Simulation summary

1. Al3InPAs3 (space group P3m1, No. 156): mTASK calculated widest gap near the Fermi level 2.207 eV, calculated gap between filled and empty levels 2.207 eV
2. Zn7Se2Te5 (space group Cm, No. 8), tellurium-site bismuth (site 1 of 5), substituted fraction x = 1/15: DFT-HSE06 calculated widest gap near the Fermi level 0.937 eV, calculated gap between filled and empty levels 0.000 eV
3. MnTiO4 (space group P21/c, No. 14), oxygen-site phosphorus (next to 1 Mn and 2 Ti), substituted fraction x = 1/24: DFT-r2SCAN calculated widest gap near the Fermi level 0.646 eV, calculated gap between filled and empty levels 0.646 eV
4. GeCu2O4 (space group C2/c), Cr substituting for Ge, 1 in 4: MGGAC (remark: doubtful) calculated widest gap near the Fermi level 0.804 eV
5. Ga3AlPAs3 (space group P3m1), neutral Ga-on-P antisite, 32-atom cell: DFT-HSE06 calculated widest gap near the Fermi level 0.770 eV, calculated gap between filled and empty levels 0.000 eV
6. Sn2F3Cl (space group P213, No. 198), chlorine-site sulfur, substituted fraction x = 1/4: DFT-HSE06 calculated widest gap near the Fermi level 3.406 eV, calculated gap between filled and empty levels 0.000 eV, net spin moment of the cell 0.989 μB, largest spin moment on one atom 0.324 μB
7. Mo2Ag6O7F3Cl (space group P3m1, No. 156), oxygen-site hydrogen (site 2 of 3), substituted fraction x = 1/14: DD-r²SCANH (remark: doubtful) calculated widest gap near the Fermi level 3.018 eV
8. Ga2AgLiSe4 (space group I-4, No. 82), neutral gallium vacancy (site 2 of 2), calculated in a cell of 32 atoms: DFT-HSE06 calculated widest gap near the Fermi level 2.120 eV, calculated gap between filled and empty levels 0.000 eV [experiment: undoped Li0.5Ag0.5GaSe2 (alloy, I-42d): band gap 2.2 eV]